{"compound": "KBa2CrTe4", "space_group": "C2221", "method": "a learned potential, which relaxed it where DFT didn't", "volume, as a learned potential alone relaxes it [Å³ per atom]": 35.83, "formation energy, as a learned potential alone relaxes it [eV per atom]": -1.216, "energy above rivals, as a learned potential alone relaxes it [meV per atom]": 188}
{"compound": "Fe(CN)2", "space_group": "P-31m", "method": "r2SCAN+rVV10", "net magnetic moment [μB per atom]": 0.00}
{"compound": "NaCrH4", "space_group": "P21", "system": "transition: Néel", "method": "r2SCAN linear response, Monte Carlo", "Néel temperature by linear response [K]": 250}
{"compound": "V4Si2O11", "space_group": "P1", "method": "r2SCAN+U", "largest atomic moment [μB]": 1.48, "magnetisation [T]": 0.27, "lead of parallel spins over the best other order [meV per magnetic atom]": -1.4}
{"compound": "Nb4VRh3", "space_group": "P-4m2", "method": "DFT-PBE", "largest atomic moment [μB]": 0.76, "magnetisation [T]": 0.10, "size of the spin polarisation at Fermi level [%]": 23, "lead of parallel spins over the best other order [meV per magnetic atom]": 0.0}
{"compound": "ordered PbHf0.5Zr0.5O3", "space_group": "Cm", "method": "hybrid DFT (HSE06)", "formation energy [eV per atom]": -2.55}
{"compound": "α-gallium oxyhydroxide", "method": "hybrid DFT (HSE06)", "calculated least direct gap [eV]": 5.47, "measured": "GaO(OH) (α, Pnma): optical gap 5.27 eV (direct allowed transition, sol-gel dip-coated film on quartz, UV-VIS absorption)"}
{"compound": "MnVS2", "space_group": "R-3m", "method": "DFT (r2SCAN)", "density [g/cm³]": 4.23, "energy above competing phases [meV/atom]": 74, "cohesive energy [eV/atom]": 4.60}
{"compound": "Au4Al", "space_group": "P213", "method": "DFT-PBE", "formation energy [eV per atom]": -0.22}
{"compound": "Lu2YIr", "space_group": "Pnma", "method": "DFT (r2SCAN)", "net magnetic moment [μB per atom]": 0.00}
{"compound": "Y2PF2", "space_group": "R-3m", "method": "r2SCAN+rVV10", "density [g/cm³]": 4.60, "energy above competing phases [meV/atom]": 263, "cohesive energy [eV/atom]": 5.72, "states at Fermi level [per eV per atom]": 0.30}
{"compound": "RbLuTe2", "space_group": "P63/mmc", "method": "DFT (r2SCAN)", "volume [Å³ per atom]": 36.6}
{"compound": "LuAl2F9", "space_group": "P-3m1", "method": "DFT (r2SCAN)", "formation energy [eV per atom]": -4.00}
{"compound": "Lu3OsC4", "space_group": "Immm", "method": "DFT (r2SCAN)", "volume [Å³ per atom]": 12.8}
{"compound": "(SOCl2)(PO2Cl3)", "space_group": "Cm", "method": "r2SCAN+D4", "formation energy [eV per atom]": -0.88}
{"compound": "NbSe2I2", "space_group": "C2/m", "method": "hybrid DFT (HSE06)", "calculated band gap [eV]": 1.79}
{"compound": "Co3CrO5(OH)3", "space_group": "Pm", "method": "DFT (r2SCAN)", "density [g/cm³]": 5.42, "energy above competing phases [meV/atom]": 32, "cohesive energy [eV/atom]": 4.56}
{"compound": "Cs2FeTiO4", "space_group": "I-4", "method": "DFT-PBE", "net magnetic moment [μB per atom]": 0.00}
{"compound": "Ca4MgCdSb4", "space_group": "Cm", "method": "r2SCAN+rVV10", "density [g/cm³]": 4.42, "energy above competing phases [meV/atom]": 1, "cohesive energy [eV/atom]": 3.33}
{"compound": "HP-bismuth oxide", "space_group": "P31c", "method": "DFT (r2SCAN)", "calculated least direct gap [eV]": 2.10, "measured": "Bi2O3 (β, tetragonal, P-421c): band gap 2.58 eV"}
{"compound": "CsNaS", "space_group": "P4/nmm", "method": "HSE06 with spin-orbit coupling", "excess of the least direct gap over the band gap with spin-orbit coupling in HSE06 [eV]": 0.11}
{"compound": "GdS2 (gadolinium disulfide)", "space_group": "P21/c", "method": "DFT (r2SCAN)", "calculated least direct gap [eV]": 1.43}
{"compound": "KMnAs", "space_group": "P4/nmm", "method": "DFT (r2SCAN)", "largest atomic moment [μB]": 4.09, "magnetisation [T]": 0.00, "lead of parallel spins over the best other order [meV per magnetic atom]": -369.7, "measured": "ordered moment 4.03 μB (powder, for Mn, 14 K, neutron diffraction)"}
{"compound": "K2ThSe3", "space_group": "C2/m", "method": "DFT (r2SCAN)", "net magnetic moment [μB per atom]": 0.00}